At the rVV10 level, a 2D slab of triclinic ReTe₂ (space group P-1) (1 layer) shows an EA of 3.8 eV.
At the PBEsol level, the (100) monoclinic PdAgO₂ surface (space group C2/m) (5.7 Å film) shows an EA of 4.1 eV.
At the LDA level, the (001) tetragonal BaCaPb surface (space group P4/nmm) (8.4 Å film) shows an EA of 2.1 eV.
According to HSE06, the (010) monoclinic ScBi₂S₄Cl surface (space group C2/m) (9.8 Å film) has an EA of 4.6 eV.
According to r2SCAN, the (11-20) hexagonal NaIBr₂ surface (space group P6₃/mmc) (11.5 Å film) has an EA of 4.5 eV.
At the HISS level, the (11-20) rhombohedral RbBiF₆ surface (space group R-3) (3.9 Å film) shows an EA of 5.6 eV.
At the r2SCAN level, the (010) orthorhombic CsTlCu₂Cl₄ surface (space group I222) (4.0 Å film) shows an EA of 2.4 eV.
According to LDA, the (11-20) trigonal Y₃ScC₂Se₂ surface (space group P3m1) (5.5 Å film) has an EA of 3.7 eV.
At the r²SCAN+rVV10 level, the (010) monoclinic HgZn₄SeTe₄ surface (space group Cm) (8.6 Å film) shows an EA of 3.6 eV.
According to HSE06, the (001) triclinic InSeO₃F surface (space group P-1) (19.6 Å film) has an EA of 3.4 eV.
At the PBEsol level, the (11-20) surface of Ga3Al2P4Sb (space group R3m) (5.9 Å film) shows an EA of 5.0 eV.
According to r2SCAN, a (010) slab of FrLi₂As (about 14 Å thick (on the ordered crystal's own axes), with In for the outermost Li) has an EA of 3.1 eV.
At the r2SCAN level, a 2D slab of ScBr₃ shows an EA of 4.1 eV.
According to mBEEF, the (100) monoclinic InAlS₂ surface (space group C2) (20.0 Å film) has an EA of 3.5 eV.
At the LDA level, the (100) tetragonal Zr₂N₂O surface (space group I4/mmm) (10.0 Å film) shows an EA of 2.8 eV.
At the r²SCAN+D3(BJ) level, the (100) surface plane of shcherbinaite (V₂O₅) (3.5 Å film) shows an EA of 5.2 eV. When V2O5 (Pmmn) is measured, the electron affinity is 6.46 eV.
At the r2SCAN level, a 2D slab of trigonal Ca₂PbI₆ (space group P-31m) (2 layers) shows an EA of 2.9 eV.
At the r²SCAN+D3(BJ) level, a 2D slab of monoclinic Hf₄ZrS₅Se₅ (space group Cm) (1 layer) (remark: doubtful) shows an EA of 5.0 eV.
At the HSE06 level, the (100) orthorhombic Tl₂TiO₃ surface (space group Pnma) (12.6 Å film) shows an EA of 2.3 eV.
According to PBEsol+D3(BJ), the (010) orthorhombic LiCNS surface (space group Pnma) (3.6 Å film) has an EA of 1.4 eV.
At the HSE06 level, the (11-20) hexagonal BaSrO₂ surface (space group P-6m2) (7.3 Å film) shows an EA of 1.0 eV.
According to r2SCAN, the (11-20) trigonal BaRhBiO₆ surface (space group P312) (8.1 Å film) has an EA of 6.0 eV.
At the r2SCAN level, a (001) film of MgZrN2 (about 11 Å thick ({11-20} on the underlying hexagonal axes), with Cd for the outermost Mg) shows an EA of 2.4 eV.
At the TPSS level, the (110) surface of KAuC2 (space group P4/mmm) (14.9 Å film) shows an EA of 2.8 eV.
At the r2SCAN level, the (110) orthorhombic AgBi₃O₄Br₂ surface (space group Amm2) (3.9 Å film) shows an EA of 3.7 eV.
According to r2SCAN, the (100) orthorhombic Ga₂O₃ surface (space group Pbcn) (3.7 Å film) has an EA of 4.4 eV. Experiment gives Ga2O3 (C2/m) an electron affinity of 4 eV (single crystal, (100) face, photoemission spectroscopy).
According to HSE06, the (100) monoclinic BaAg₂SiSe₂Te₂ surface (space group C2) (14.7 Å film) (remark: doubtful: the cells may differ in a second way, such as a distortion that only some of them made, so their differences needn't come from the stated change) has an EA of 3.6 eV.
At the r2SCAN level, the (110) triclinic V₂Se₃ surface (space group P-1) (8.0 Å film) (remark: not the ground state; doubtful) shows an EA of 4.8 eV.
According to vdW-DF3-opt1, a (010) slab of CuGeSiP₃ (about 8 Å thick (on the ordered crystal's own axes)) has an EA of 5.3 eV.
According to MS2, a 2D slab of ilmenite-type SnTiO₃ (1 layer) has an EA of 3.2 eV.
At the r2SCAN level, the (010) surface of CuBSe2 (space group Pna21) (3.7 Å film) shows an EA of 3.8 eV.
At the HSE12 level, a (11-20) slab of MgCu₂Se₂ (about 8 Å thick (on the ordered crystal's own axes), with Te for the outermost Se) shows an EA of 3.3 eV.